compound, symmetry, case, theory, atomic volume [Å3/atom], experimental value
Cd₄Zn₂Se₃Te₃, "Cm, No. 8", under uniaxial strain of -3.6% in the [010] direction, Stillinger-Weber (force field), 28.4, -
SbNb₂AsO₁₀, "Pm, No. 6", (001) in-plane biaxial strain of +2.4%, GGA-PBE, 14.0, -
Sc2InAlN4, R3m, R3m order with 20% unlike pairs, PET-MAD-S 1.6 (machine-learned potential), 10.8, -
hafnium zirconium oxide HfZrO₄, "P4̄m2, No. 115", (001) in-plane biaxial strain of -0.75%, GGA-PBE, 11.3, -
indium sulfide In₂S₃, "R3̄m, No. 166", under uniaxial strain of +2% in the [11̄00] direction, LDA, 21.4, unstrained In2S3 (R-3c): volume = 21.83 Å³/atom (diffraction)
dysprosium manganese cobalt boride Dy₅Mn₄Co₁₅B₆, "P6/mmm, No. 191", -, GGA-PBE, 12.2, -
4H-ZnS, -, -, LDA, 18.6, "volume = 19.81 Å³/atom (4-layer polytype, diffraction)"
η-Cu₂In, "P6₃/mmc, No. 194", -, revPBE, 16.2, -
aluminum scandium nitride AlSc₄N₅, "I4/m, No. 87", -, GGA-PBEsol, 10.6, -
intermetallic IrRhNiAl₃, "P4mm, No. 99", -, GGA-PBE, 13.2, -
CsKH₂F₄, "I422, No. 97", (001) in-plane biaxial strain of +1.6%, PET-OMat-S+D3(BJ) (machine-learned potential), 16.9, -
sodium niobium sulfide NaNbS₂, "P6₃/mmc, No. 194", (101̄0) in-plane biaxial strain of +3%, GGA-PBE, 18.9, unstrained NaNbS2 (P63/mmc): volume = 17.81 Å³/atom (diffraction)